HSE06@PBE run on ordered Ge0.75Si0.25O2 (No. 10), -1% biaxial strain in the (100) plane finished: calculated E_g (direct) = 4.444 eV
PET-OMAD-S+D3(BJ) (machine-learned potential) run on ordered Cd0.2Mg0.8S0.8Te0.2 (No. 160), -1% biaxial strain in the (0001) plane finished: mean atomic volume = 23.7 A^3/atom
PBEsol run on Be2Mn (No. 194) finished: mean atomic volume = 8.3 A^3/atom
BLYP run on Cd3HgZn2Te6 (No. 156) finished: average electron effective mass = 0.04 m0
LDA run on CsSc3Au2Te6 (No. 12), -1.5% uniaxial strain along [010] finished: distance from scandium to the furthest atom in its first coordination sphere = 2.934 angstrom, mean strain normal to the load axis = 0.337 %
PET-MAD-S 1.6 (machine-learned potential) run on NiZnSb (F-43m), +1.5% uniaxial strain along [111], other dimensions held finished: E_strained − E_unstrained = 1.904 meV per atom, applied uniaxial stress (σ > 0 for tension) = 2.384 GPa
GFN1-xTB (tight binding) run on B3 BeSe, -3.6% uniaxial strain along [111] finished: mean atomic volume = 16.6 A^3/atom
GFN1-xTB (tight binding) run on Si4C3Ge (No. 25), at 4 GPa finished: calculated bandgap energy = 0.00 eV
PET-OMAD-S (machine-learned potential) run on hexagonal CrSi2, at 1.5 GPa (remark: without LO-TO splitting) finished: ω_max(Γ) = 472 cm⁻¹; vs experiment: CrSi2 (P6222): highest zone-centre phonon 456 cm⁻¹ (the highest Raman-active mode, at 295 K, by Raman spectroscopy, on a single crystal)
PET-OMat-S (machine-learned potential) run on ReO3-type WO3, +2.4% biaxial strain in the (001) plane finished: mean atomic volume = 15.0 A^3/atom; vs experiment: unstrained WO3 (P21/c): volume 13.22 Å³/atom (diffraction)
PW91 run on Sr2HfSnO6 (No. 225) finished: calculated bandgap energy = 4.12 eV
r2SCAN run on AgZn2GaS4 (No. 31), on the lattice of AgCd2GaS4 finished: harmonic mean of the directional hole effective masses = 0.532 m0
PBE+D3(BJ) run on LiInF4 (No. 166) finished: formation energy from the elements = -2.82 eV per atom
WC run on MoFeSn (No. 194), -3% biaxial strain in the (0001) plane finished: density of states within about 0.2 eV of the Fermi energy = 0.914 states/eV per atom, largest on-site spin moment = 1.802 Bohr magnetons
LDA run on r-BN (remark: without LO-TO splitting) finished: ω_max(Γ) = 1390 cm⁻¹; vs experiment: highest zone-centre phonon 1366 cm⁻¹ (rhombohedral, ABC stacking, powder, Raman spectroscopy)
rSCAN run on ordered SnS1.5Se0.5, isolated sheet (remark: doubtful: the cells may differ in a second way, such as a distortion that only some of them made, so their differences needn't come from the stated change) finished: calculated bandgap energy = 1.38 eV
r2SCAN run on LT-TiPtGe, -0.5% biaxial strain in the (111) plane finished: mean atomic volume = 17.4 A^3/atom
GW (G0W0 from PBEsol) run on rock-salt PbTe, -1% biaxial strain in the (001) plane finished: calculated E_g (direct) = 1.008 eV; vs experiment: unstrained PbTe (rocksalt, Fm-3m): smallest direct gap 0.32 eV (300 K, direct)
PBE run on AlAsO4 (No. 82) finished: B_0 = 24 GPa; vs experiment: AlAsO4 (low-quartz type, P3121): bulk modulus 36 GPa (single crystal, single-crystal X-ray diffraction in diamond-anvil cell)
PBEsol run on hcp Al, started as hcp finished: density of states within about 0.2 eV of the Fermi energy = 0.410 states/eV per atom, avg. Fermi velocity v_F = 15.03 10⁵ m/s, Voigt–Reuss–Hill shear modulus = 23.03 GPa, Young's modulus (Voigt–Reuss–Hill average) = 63.01 GPa, structural energy difference ΔE relative to the fcc phase = 36.21 meV per atom; vs experiment: Al (Fm-3m): shear modulus 27 GPa (291 K), Young's modulus 70 GPa (bulk)
LDA run on Ni4TiSnO8 (No. 216) (remark: not the ground state; doubtful: it includes the strain energy of another functional's geometry) finished: formation energy from the elements = -1.66 eV per atom
PBE run on YSc2GaN4 (No. 123), +1.5% biaxial strain in the (001) plane, other dimensions held finished: mean nearest-neighbour distance = 2.147 angstrom, shortest Sc–neighbor distance in the first coordination shell = 2.079 angstrom, distance from scandium to the furthest atom in its first coordination sphere = 2.400 angstrom
r2SCAN run on rutile HfO2 (remark: doubtful: it includes the strain energy of another functional's geometry) finished: formation energy from the elements = -3.88 eV per atom; vs experiment: HfO2 (monoclinic, P21/c): formation enthalpy -1144.7 kJ/mol, or -3.9547 eV/atom (298 K)
PET-OMat-S (machine-learned potential) run on CdMnSb2 (P4/nmm) finished: formation energy from the elements = 0.18 eV per atom
r²SCAN+rVV10 run on MnFePt2 (I-4m2) finished: density of states within about 0.2 eV of the Fermi energy = 0.462 states/eV per atom, avg. Fermi velocity v_F = 4.657 10⁵ m/s, spin polarisation near the Fermi level = 39.25 %, largest on-site spin moment = 3.926 Bohr magnetons
PW91 run on TiSi (No. 65), +2.25% shear strain between [010] and [001] finished: density of states within about 0.2 eV of the Fermi energy = 0.587 states/eV per atom, avg. Fermi velocity v_F = 4.213 10⁵ m/s, E_strained − E_unstrained = -0.239 meV per atom, stress in shear = -0.140 GPa
PBE run on Ba2TiSnO6 (Fm-3m) (remark: doubtful: it includes the strain energy of another functional's geometry) finished: formation energy from the elements = -2.63 eV per atom
PBE run on CoPd (No. 166) finished: magnetization M = 1.06 μ_B/atom; vs experiment: CoPd (Fm-3m): saturation moment per atom 1.16 μB (extrapolated to 0 K and infinite field, magnetic induction)
PBEsol run on Mg2GeO4 (P-3m1) finished: softest optical mode frequency at q = 0 (negative if unstable) = 121.3 cm⁻¹
LDA run on α-MnTe (P63/mmc), +2.4% biaxial strain in the (0001) plane finished: density of states within about 0.2 eV of the Fermi energy = 0.759 states/eV per atom, avg. Fermi velocity v_F = 2.573 10⁵ m/s, largest on-site spin moment = 2.771 Bohr magnetons, E_strained − E_unstrained = 5.286 meV per atom, mean in-plane stress σ_∥ (positive = tensile) = 1.993 GPa; vs experiment: unstrained MnTe (NiAs type, P63/mmc): ordered moment 5 μB (for Mn)
r2SCAN run on Sc3Ga2AlN6 (Cm), at 16 GPa finished: average electron effective mass = 0.69 m0
PBE run on LiPS3 (No. 12) finished: average electron effective mass = 1.65 m0